compound	space group	experimental value	method	bulk modulus [GPa]
X2-yttrium orthosilicate	C2/c	bulk modulus = 108 GPa (polycrystal, impulse excitation)	r²SCAN	99
Tb2IrZn	P21/m	-	r²SCAN	87
TaNb2In	Cmmm	-	r²SCAN	157
Sc5Si4	P41212	-	r²SCAN	96
CaLaNi2	Amm2	-	r²SCAN	45
D019 yttrium trialuminide	P63/mmc	-	r²SCAN	74
Sc2Co	I4/mcm	-	r²SCAN	75
LN-type zinc metatitanate	-	-	r2SCAN+rVV10	203
full-Heusler Co2TiSi	-	-	r²SCAN	218
CaPd4Ge2	P42/mnm	-	r²SCAN	129
MnIr6Ga5	Immm	-	r²SCAN	243
YCu4Zn2	I4/mmm	-	r²SCAN	114
La2Y2Rh3	I213	-	r²SCAN	67
Fe2NiB	I-4	-	r²SCAN	217
RbCu5V3O13	P-1	-	r2SCAN+U	92
SrMo5O8	P21/c	-	r²SCAN	185